When ZrSe2S (space group P21/m) is calculated with r2SCAN+rVV10, the volume is 23.0 Å^3/atom.

When FeNi (space group C2/m, No. 12) is calculated with r²SCAN, the volume is 11.2 Å^3/atom. In the lab, FeNi (P4/mmm) shows a volume of 11.49 Å³/atom (diffraction).

We ran r²SCAN on Y3Fe4Si4 (space group I-43m, No. 217) and found that its volume is 17.1 Å^3/atom.

When Ti2VSe4 (space group Cm, No. 8) is calculated with r²SCAN, the volume is 20.1 Å^3/atom.

When CsNa5Se3 (space group Cmcm, No. 63) is calculated with r2SCAN+rVV10, the volume is 27.4 Å^3/atom.

We ran r²SCAN on ordered Cs0.5Rb1.5HgPb (space group Pm, No. 6) and found that its volume is 44.3 Å^3/atom.

When K3La2NdO6 (space group C2/m) is calculated with r²SCAN, the volume is 18.3 Å^3/atom.

When Hf2ZrNbO (space group P4/mmm, No. 123) is calculated with r²SCAN, the volume is 17.7 Å^3/atom.

When AgBi2TeO8 (space group C2/m, No. 12) is calculated with r²SCAN, the volume is 13.9 Å^3/atom.

When ZnGe2P (space group Pmm2, No. 25) is calculated with r²SCAN, the volume is 21.0 Å^3/atom.

We ran r2SCAN+rVV10 on SrSn2Te3 (space group Immm, No. 71) and found that its volume is 33.8 Å^3/atom.

We ran r2SCAN+rVV10 on Cs3Pb2I3Br4 (space group Immm) and found that its volume is 46.5 Å^3/atom.